First-principles data

Task: estimate the PBEsol result for Sn₃Zn₂S₅ (No. 139) (remark: without LO-TO splitting).
Answer: highest Γ-point phonon frequency 291 1/cm

Q: What does LDA give for SiGe₅ (No. 119) (remark: without LO-TO splitting)?
A: The highest Γ-point phonon frequency is 402 1/cm.

Q: What does r2SCAN give for HInO₂ (No. 58) (lattice parameters set to HGaO₂ values) (remark: without LO-TO splitting)?
A: The highest Γ-point phonon frequency is 1589 1/cm.

Q: What does PBEsol give for aluminum nitride (AlN) (No. 194) (remark: without LO-TO splitting)?
A: The highest Γ-point phonon frequency is 786 1/cm.
Measurements on AlN (F-43m) find a highest zone-centre phonon of 646 cm⁻¹ (film, infrared spectroscopic ellipsometry).